[SevenNet-l3i5+D3(BJ) (machine-learned potential)] ordered Al0.5Sc0.25In0.25N [P2/m], ε_[001] = +2.4%, uniaxial: energy relative to the unstrained structure = 6.008 meV/atom, axial stress under uniaxial loading (tensile positive) = 7.899 GPa
[DFT-LDA] PbHg2STe2 [P3m1]: E_form = -0.1 eV atom⁻¹
[r2SCAN meta-GGA] ordered Cd0.5Zn0.5Si2O5 [Amm2]: E_form = -2.4 eV atom⁻¹
[vdW-DF-cx] hexagonal WO3 [P6/mmm]: computed E_g = 0.6 eV [experiment: WO3 (P6/mmm): band gap = 2.81 eV (nanostructure, UV-vis diffuse reflectance)]
[revPBE] Pb3S2Se [I4/mmm]: computed E_g = 0.4 eV
[DFT (PBE)] CuNiCo [P3m1]: magnetic moment per atom = 0.7 μB per atom
[WC] MgSiO3 [R32]: average volume per atom = 9 A^3/atom [experiment: MgSiO3 (Pbca): volume = 10.39 Å³/atom (diffraction)]
[DFT (PBEsol)] ordered ScIn0.5Ga0.5O3 [R3], ε_[0001] = -1%, uniaxial: energy relative to the unstrained structure = 0.786 meV/atom, axial stress under uniaxial loading (tensile positive) = -1.913 GPa
[DFT (PBEsol)] InGd2 [P63/mmc]: E_form = -0.4 eV atom⁻¹
[rVV10] rock salt InSe: average volume per atom = 26 A^3/atom
[optB86b-vdW] Ba2SbPO6 [Fm-3m] (remark: doubtful: it includes the strain energy of another functional's geometry): E_form = -2.3 eV atom⁻¹
[DFT-LDA] InAgAuPd [F-43m], biaxially strained by +1.5% in the (111) plane, cell otherwise fixed: ⟨d_NN⟩ = 2.776 Å, minimum first-shell coordination distance d_min of Ag = 2.778 Å, largest Ag–ligand distance in the first coordination shell = 2.818 Å